## Al₃P₂As in Pmn2₁, orthorhombic
SOGGA11-X results
computed smallest direct gap: 3.791 eV

## W₃VSi₂C₆ in P3m1, trigonal, under an applied pressure of 5 GPa
PET-MAD-S 1.6 (machine-learned potential) results
volume: 11 Å³ per atom

## Na₃AgO₂ in Ibam, orthorhombic
rev-vdW-DF2 results
remark: doubtful: it includes the strain energy of another functional's geometry
energy of formation: -1.2 eV per atom

## Ti₂CuAl₅ in P4/mmm, tetragonal
r²SCAN results
energy of formation: -0.3 eV per atom

## α-zinc pyrovanadate, ε_[001] = -1%, uniaxial
PBEsol results
volume: 13 Å³ per atom
measured: unstrained Zn2V2O7 (C2/m): volume = 12.71 Å³/atom (diffraction)

## CsRbLi4Br6 in C2/m
PBEsol+D3(BJ) results
hole mass (harmonic mean over directions): 0.858 m_e

## rutile tin(IV) oxide in P4₂/mnm, tetragonal
optB88-vdW results
computed band gap: 0.4 eV
measured: band gap = 3.5 eV (approximate)

## Hf₄Nb₄Ni₃Pd in I4mm, tetragonal
r²SCAN results
energy of formation: -0.2 eV per atom